Computed values

Formula, Space group, System, Method, Remark, Result, measured
ScPtNiSn, F-43m, -, HSE06, -, calculated band gap 0.00 eV, -
Ga4Al2P3As3, P-4m2, "under uniaxial strain of +4.5% in the [100] direction, other dimensions fixed", r²SCAN, -, lowest optical phonon at the zone centre (negative if imaginary) 61.54 cm⁻¹; mean electronic relative permittivity 9.794; long-wavelength refractive index (mean over directions) 3.130, -
HgGaBr4, P-1, 6 GPa, HSE06+D3(BJ), -, lowest optical phonon at the zone centre (negative if imaginary) 24.49 cm⁻¹, -
VPtSi, Pnma, -, PBEsol, not the ground state, volume 13.8 Å³/atom, -
Ru2Si3, P-3m1, -, r²SCAN, -, "density of states within about 0.2 eV of the Fermi level 0.500 states/eV per atom; Drude plasma energy (mean over directions) 6.161 eV; Drude plasma energy (in the basal plane) 6.538 eV; Drude plasma energy (along c) 5.327 eV; resistivity times mean free path, ρλ (mean over directions) 8.796 10⁻¹⁶ Ω m²; resistivity times mean free path, ρλ (in the basal plane) 7.973 10⁻¹⁶ Ω m²", -
ZnIn2, Cmmm, -, rev-vdW-DF2, doubtful: it includes the strain energy of another functional's geometry, formation energy 0.11 eV/atom, -
ZrCo2BSi, I4mm, -, r²SCAN+rVV10, -, volume 11.6 Å³/atom, -
wurtzite MgTe, -, -, r²SCAN+D3(BJ), -, volume 33.2 Å³/atom, volume 32.42 Å³/atom (diffraction)
Ca3SbBrCl2, P4/mmm, -, DD-RSH-CAM, -, calculated band gap 3.37 eV, -
Tl2CdF4, I4/mmm, -, HSE06, -, volume 19.7 Å³/atom, -
ZnInGaTe2Se2, C2, -, PBE0, -, calculated band gap 2.19 eV, -
RbMgSb, P4/nmm, 1.5 GPa, PET-MAD-S 1.6 (machine-learned potential), -, volume 31.9 Å³/atom, -
CsCdP, P-6m2, -, rSCAN, -, formation energy -0.43 eV/atom, -
V2O, P-3m1, at the lattice parameters of Ti2O, LAK, -, density of states within about 0.2 eV of the Fermi level 1.342 states/eV per atom; mean Fermi velocity 2.293 10⁵ m/s, -
FrAlO2, Fd-3m, -, r²SCAN, doubtful, hole mass (harmonic mean over directions) 1.691 m_e, -
RbMgAgTe2, I-4m2, under uniaxial strain of +1% in the [001] direction, DD-r²SCANH, -, calculated band gap 2.95 eV, -
Y2Pt3Zn, R-3m, -, HSE06, -, volume 18.4 Å³/atom, -
LaNiBi, F-43m, -, r²SCAN, -, formation energy -0.76 eV/atom, -
BaCuSn, P63/mmc, -, r²SCAN, -, bulk modulus 44 GPa, -
LuZrSbO6, P312, -, vdW-DF2, -, shear modulus (Hill average) 70.60 GPa; Young's modulus (Hill average) 180.6 GPa; elastic constant C11 264.3 GPa; elastic constant C12 116.6 GPa; elastic constant C13 90.27 GPa, -
As3SbSe2Te4, R3m, -, SevenNet-l3i5+D3(BJ) (machine-learned potential), -, lowest optical phonon at the zone centre (negative if imaginary) -56.25 cm⁻¹, -
AuAg4Sn, C2/m, -, r²SCAN, -, density 11.29 g/cm³; mean distance to the nearest neighbour 2.888 Å; lattice constant a 9.328 Å; lattice constant b 4.284 Å; lattice constant c 5.855 Å; β of the conventional cell 110.1 °, -
Hf3ZrRh2, P4/mmm, -, PET-MAD-S 1.6 (machine-learned potential), -, shear modulus (Hill average) 37.37 GPa; Young's modulus (Hill average) 101.1 GPa; elastic constant C11 169.9 GPa; elastic constant C12 110.7 GPa; elastic constant C13 92.32 GPa; elastic constant C33 124.5 GPa, -
Cu2MgGeSe4, I-42m, -, HSE06, -, calculated smallest direct gap 1.308 eV; hole mass (harmonic mean over directions) 0.349 m_e, -
LiNbO3-type ZnGeO3, -, under uniaxial strain of +1% in the [11-20] direction, PBEsol, -, static dielectric constant 19.3, -
ZnAlGaSe2STe, P1, -, optB88-vdW, -, electron effective mass 0.18 m_e, -
In3BSbPAs2, Cm, -, r²SCAN, -, density 5.434 g/cm³; mean distance to the nearest neighbour 2.375 Å; lattice constant a 13.61 Å; lattice constant b 4.122 Å; lattice constant c 7.244 Å; β of the conventional cell 98.41 °, -
ZrPt2SSe5, P3m1, -, r²SCAN+D3(BJ), -, lattice constant a 3.706 Å; lattice constant c 16.56 Å; density 7.657 g/cm³; mean distance to the nearest neighbour 2.545 Å, -
ZnZrO3, R-3, -, SevenNet-0 (machine-learned potential), -, elastic constant C44 23.11 GPa; Poisson's ratio (Hill average) 0.411; longitudinal speed of sound in a polycrystal 5.835 km/s; transverse speed of sound in a polycrystal 2.268 km/s; elastic Debye temperature 333.1 K, -
MgZnO2, P4/nmm, -, HSE06, -, calculated band gap 3.83 eV, "MgZnO2 (alloy, P63mc): band gap 4.5 eV (film)"
SO2, P21, 3 GPa, HSE06+D3, -, lowest optical phonon at the zone centre (negative if imaginary) 69.77 cm⁻¹, -
corundum-type Ga2O3, -, under uniaxial strain of +4.5% in the [1-100] direction, GFN1-xTB (tight binding), -, "energy relative to the unstrained cell 4.968 meV/atom; uniaxial stress, positive in tension 2.810 GPa", -